Calculated properties

| Crystal | Space group | Case | Method | Volume [Å³/atom] | experiment |
|---|---|---|---|---|---|
| HBrO | P212121 | - | r²SCAN+rVV10 | 18.4 | - |
| MgIr | Pm-3m | - | r²SCAN | 14.8 | - |
| Ta2NbMoAs4 | Pmm2, orthorhombic | - | rev-vdW-DF2 | 17.1 | - |
| ThRe2B2C | Immm, orthorhombic | no spin | r²SCAN | 13.2 | - |
| SiHCl | Pnma | - | r²SCAN+rVV10 | 19.5 | - |
| PbBeGeO4 | I-4, tetragonal | - | r²SCAN | 13.6 | - |
| CsPbBiS3 | P3m1, trigonal | - | r²SCAN | 29.7 | - |
| Ba2Si | Pnma, orthorhombic | - | HSE06 | 38.6 | - |
| c-Na3PSe4 | - | - | r²SCAN | 24.4 | - |
| rocksalt HfN | - | - | r²SCAN | 11.6 | volume 11.53 Å³/atom (diffraction) |
| CsIBr2 | Pbam, orthorhombic | - | r²SCAN+rVV10 | 40.8 | - |
| ordered Ga0.75Al0.25 | Cm, monoclinic | - | r²SCAN+rVV10 | 19.1 | - |